Simulation summary

cubic zinc dioxide, Re dopant on a Zn site (Re_Zn), 1 in 8
functional: HSE06
remark: doubtful
computed largest eigenvalue gap in the neighborhood of the Fermi level: 0.760 eV
experiment: ZnO2 (Pa-3): band gap 4.6 eV (nanostructure, optical absorption)

orthorhombic AuNa2Sb [Cmcm], As dopant on a Sb site (As_Sb), 1 in 8
functional: r²SCAN
computed largest eigenvalue gap in the neighborhood of the Fermi level: 0.523 eV
computed energy gap between occupied and unoccupied states: 0.523 eV

orthorhombic GeSi3C3Sn [Amm2], (010) slab, 10.3 Å film
functional: optPBE-vdW
remark: doubtful: it includes the strain energy of another functional's geometry
surface energy per unit area: 1.4 J m-2

tetragonal AlNb14Ti [P4/mmm], neutral vacant Nb site (Va_Nb) (site 1 of 5), 32-atom cell, from the pure elements
functional: r²SCAN
ΔEf: 2.6 eV